Simulation summary

When the Zr_Sc defect in B2 ScAg in Pm3̄m, No. 221 (1 out of 16) is calculated with PBE, the mean density of states in a window of roughly ±0.4 eV centred on E_F is 1.043 states/eV per atom.
We ran LDA on NiSi in Pmmn, No. 59 and found that its mean density of states in a window of roughly ±0.4 eV centred on E_F is 0.289 states/eV per atom.
We ran HSE06@PBE on the (100) face of tetragonal ZrO₂ (10.7 Å thick film) and found that its calculated E_g^dir is 5.412 eV. When ZrO2 (tetragonal, P42/nmc) is measured, the smallest direct gap is 5.87 eV (film, nanostructure, 5 nm layers in Al2O3 nanolaminate, Al2O3 absorption subtracted, optical transmission and reflection).
When Ta₂WSi₆ in C222, No. 21 is calculated with PBEsol, the mean density of states in a window of roughly ±0.4 eV centred on E_F is 0.287 states/eV per atom.
When the Al_Mg defect in ordered Mg₀.₇₅Zn₀.₂₅Te in P4̄3m, No. 215 (1 out of 12) is calculated with PBE (remark: doubtful), the cell spin magnetic moment is 0.226 Bohr magnetons and the maximum local spin moment is 0.029 Bohr magnetons.
We ran PBEsol on Ge substituting for In (site 3 of 3) in Ga2In3As5 in Cm (1 in 9) (remark: doubtful) and found that its energy of substitution is 0.61 eV.
We ran PBE on the N_O defect in Ba₂ZrTiO₆ in Fm3̄m, No. 225 (8.33% N substitution) and found that its cell spin magnetic moment is 1 Bohr magnetons and its maximum local spin moment is 0.537 Bohr magnetons.
When the (110) face of zinc blende AlSb (17.4 Å thick film) is calculated with GLLB-SC, the calculated E_g^dir is 1.842 eV. In experiments on bulk AlSb (F-43m), the smallest direct gap is 2.3 eV.
When the (112̄0) face of Be₂YN₂Br in P6̄m2, No. 187 (4.7 Å thick film) is calculated with PBE (remark: doubtful: the cells may differ in a second way, such as a distortion that only some of them made, so their differences needn't come from the stated change), the electron affinity (EA) is 2.86 eV.
When KNaPdH₄ in I4̄m2, No. 119 is calculated with PBEsol, the E_f is -0.28 eV per atom.
When the (0001) face of hcp Mg in P6₃/mmc, No. 194 (20.6 Å thick film) is calculated with PBE+D3(BJ), the mean density of states in a window of roughly ±0.2 eV centred on E_F is 0.429 states/eV per atom.
When the (001) surface of FeB-type YNi in Pnma (5.4 Å film) is calculated with PBEsol, the WF is 3.01 eV.